Calculated properties

crystal; symmetry; case; theory; result; experiment
hexagonal RhTi₂C; #194; on the lattice of V2RhC; DFT-LDA; DOS near E_F (about ±0.2 eV) 0.451 states/eV per atom; -
tetragonal InCrHf₂; #123; +2.4% uniaxial strain along [100]; r2SCAN meta-GGA; "DOS near E_F (about ±0.2 eV) 0.605 states/eV per atom; mean Fermi velocity ⟨v_F⟩ 3.397 10⁵ m/s; total energy per atom referenced to zero strain 4.827 meV/atom; stress along the uniaxial loading direction (positive for tension) 3.210 GPa"; -
orthorhombic AlCr; #63; -; DFT-LDA; "DOS near E_F (about ±0.2 eV) 1.199 states/eV per atom; mean Fermi velocity ⟨v_F⟩ 1.863 10⁵ m/s; maximum site-projected spin moment 0.001 μB; spin polarisation near the Fermi level 11.63 %"; -
orthorhombic cobalt monosilicide; #62; -; DFT (PBEsol); DOS near E_F (about ±0.2 eV) 0.594 states/eV per atom; -
hexagonal VMoWC₃; #174; -; DFT (PBEsol); "DOS near E_F (about ±0.2 eV) 0.476 states/eV per atom; shear modulus (VRH average) 222.9 GPa; E_VRH 553.1 GPa; second-order elastic constant C11 594.2 GPa; second-order elastic constant C12 230.8 GPa; second-order elastic constant C13 175.6 GPa"; -
rocksalt zirconium nitride; -; +1.5% biaxial strain in the (111) plane; DFT (PBEsol); "DOS near E_F (about ±0.2 eV) 0.327 states/eV per atom; mean Fermi velocity ⟨v_F⟩ 10.09 10⁵ m/s; ħω_p (directional average) 8.734 eV; bare in-plane plasma frequency ω_p,ab 8.714 eV; ħω_p,c 8.774 eV; orientation-averaged ρλ product 6.721 10⁻¹⁶ Ω m²"; ZrN (Fm-3m): plasma energy 8.07 eV (at room temperature, by spectroscopic ellipsometry, on an epitaxial film), plasma energy 7.66 eV (film, 295 K, Drude-Lorentz fit to published optical spectra)
Ag2NiSn; P4/mmm; on the lattice of Cu2NiSn; MS-B86bl; "DOS near E_F (about ±0.2 eV) 0.377 states/eV per atom; mean Fermi velocity ⟨v_F⟩ 8.124 10⁵ m/s; maximum site-projected spin moment 0.000 μB"; -
tetragonal NiMoTi₂; #123; -; rVV10; "DOS near E_F (about ±0.2 eV) 0.958 states/eV per atom; mean Fermi velocity ⟨v_F⟩ 2.906 10⁵ m/s"; -
tetragonal Nb₂SiP; #99; -; DFT (PBEsol); "DOS near E_F (about ±0.2 eV) 0.494 states/eV per atom; mean Fermi velocity ⟨v_F⟩ 4.315 10⁵ m/s; shear modulus (VRH average) 90.63 GPa; E_VRH 229.4 GPa; second-order elastic constant C11 253.5 GPa; second-order elastic constant C12 93.87 GPa"; -
VIr3; Pm-3m; at 6 GPa; DFT (PBEsol); "DOS near E_F (about ±0.2 eV) 0.543 states/eV per atom; mean Fermi velocity ⟨v_F⟩ 4.811 10⁵ m/s"; -
trigonal Mo₄NbW; #164; -; optB86b-vdW; DOS near E_F (about ±0.2 eV) 0.532 states/eV per atom; -
Zr2SSe2Te; Pm; +2.4% uniaxial strain along [001]; rVV10; "DOS near E_F (about ±0.2 eV) 0.128 states/eV per atom; total energy per atom referenced to zero strain 4.235 meV/atom; stress along the uniaxial loading direction (positive for tension) 2.061 GPa"; -